Measurements on PtAl2 (Fm-3m) find a formation enthalpy of -252 kJ/mol (quoted from the de Boer and Pretorius compilations). At the GGA-PBE level, fluorite-type PtAl2 (Fm-3m) shows a formation enthalpy of -0.88 eV atom⁻¹.
In experiments on RuSc (Pm-3m), the formation enthalpy is -89 kJ/mol (powder, direct synthesis calorimetry). At the GGA-PBE level, B2 RuSc (Pm-3m) shows a formation enthalpy of -0.51 eV atom⁻¹.
At the optB88-vdW level, NaGaSe2 (I4/mcm) (remark: doubtful: it includes the strain energy of another functional's geometry) shows a formation enthalpy of -0.93 eV atom⁻¹.
Measurements on O2Ti (phase not stated) find a formation enthalpy of -939.7 kJ/mol, or -3.246 eV/atom (298.15 K). At the PBE+rVV10L level, O2Ti (Pnma) (remark: doubtful: it includes the strain energy of another functional's geometry) shows a formation enthalpy of -3.05 eV atom⁻¹.
At the GGA-PBEsol level, HfZrIn2 (P21/m) shows a formation enthalpy of -0.15 eV atom⁻¹.
According to DFT-LDA, a freestanding sheet of ε-InSe (1L nanosheet) has a formation enthalpy of -0.46 eV atom⁻¹.
Experimentally, SiTi (Pnma) has a formation enthalpy of -164.6 kJ/mol, or -0.853 eV/atom (298 K). According to DFT-LDA, FeB-type SiTi (Pnma) has a formation enthalpy of -0.85 eV atom⁻¹.
At the SCAN level, a freestanding sheet of epsilon-MoO3 (1L nanosheet) (remark: doubtful: it includes the strain energy of another functional's geometry) shows a formation enthalpy of -2.08 eV atom⁻¹.
At the DFT-LDA level, ClH2NaO (Cmcm) (remark: doubtful: it includes the strain energy of another functional's geometry) shows a formation enthalpy of -1.52 eV atom⁻¹.
According to DFT-LDA, MoRu (P-6m2) (remark: doubtful: it includes the strain energy of another functional's geometry) has a formation enthalpy of 0.10 eV atom⁻¹.
According to GGA-PBEsol, Ge2Th3 (P4/mbm) has a formation enthalpy of -0.73 eV atom⁻¹.
At the GGA-PBEsol level, TaNbMo2Al12 (Pmmm) shows a formation enthalpy of -0.32 eV atom⁻¹.
At the rev-vdW-DF2 level, a freestanding sheet of AsFPt (P3m1) (1L nanosheet) shows a formation enthalpy of -0.69 eV atom⁻¹.
At the PET-OMat-S (machine-learned potential) level, Cd4Mg3 (C2/m) shows a formation enthalpy of -0.07 eV atom⁻¹.
According to GGA-PBEsol, Al5InSbAs4P (Cm) has a formation enthalpy of -0.34 eV atom⁻¹.
At the PET-OMAD-S (machine-learned potential) level, AlGaIn3N8Sc3 (Cm) shows a formation enthalpy of -0.85 eV atom⁻¹.
According to r²SCAN, S2Se2VW (P3m1) (remark: doubtful: it includes the strain energy of another functional's geometry) has a formation enthalpy of -0.86 eV atom⁻¹.
According to r²SCAN, AgMg2GaSe4 (Pmn21) has a formation enthalpy of -1.00 eV atom⁻¹.
At the GGA-PBE level, AgBiO2 (Pmc21) (remark: doubtful) shows a formation enthalpy of -0.69 eV atom⁻¹.
At the rev-vdW-DF2 level, HfSeTe (P3m1) shows a formation enthalpy of -1.08 eV atom⁻¹.
At the SevenNet-0 (machine-learned potential) level, quaternary Heusler CoFeSiV shows a formation enthalpy of -0.49 eV atom⁻¹.
At the PET-OMAD-S (machine-learned potential) level, Ge3S6Se2Sn (R-3m) shows a formation enthalpy of -0.29 eV atom⁻¹.
According to r²SCAN, Y2ScAlN4 (R3m) has a formation enthalpy of -1.71 eV atom⁻¹.
According to BLYP, AlGa2In2Sb5 (R3m) (remark: doubtful: it includes the strain energy of another functional's geometry) has a formation enthalpy of -0.20 eV atom⁻¹.
At the GGA-PBEsol level, O4ScTa (Cmc21) shows a formation enthalpy of -3.11 eV atom⁻¹.
According to WC, CN3Ta2W2 (Fmm2) has a formation enthalpy of -0.98 eV atom⁻¹.
At the r²SCAN level, HfNTi (Cmmm) shows a formation enthalpy of -1.44 eV atom⁻¹.
When ZrN (Fm-3m) is measured, the formation enthalpy is -1.893 eV/atom (298 K, NIST-JANAF thermochemical tables). According to r²SCAN, rock-salt ZrN (Fm-3m) (remark: doubtful: it includes the strain energy of another functional's geometry) has a formation enthalpy of -1.95 eV atom⁻¹.
At the PET-MAD-S 1.6 (machine-learned potential) level, LaPdRuSn2 (I-4m2) shows a formation enthalpy of -0.57 eV atom⁻¹.
As measured, WSi2 (I4/mmm) has a formation enthalpy of -94.1 kJ/mol (298 K). At the optB88-vdW level, tetragonal WSi2 (I4/mmm) (remark: doubtful: it includes the strain energy of another functional's geometry) shows a formation enthalpy of -0.18 eV atom⁻¹.
According to DFT-LDA, AlInN4Sc2 (Cm) (remark: doubtful: it includes the strain energy of another functional's geometry) has a formation enthalpy of -1.47 eV atom⁻¹.
According to PBE+D3, Al3Ga2InSb6 (C2) (remark: doubtful: it includes the strain energy of another functional's geometry) has a formation enthalpy of -0.15 eV atom⁻¹.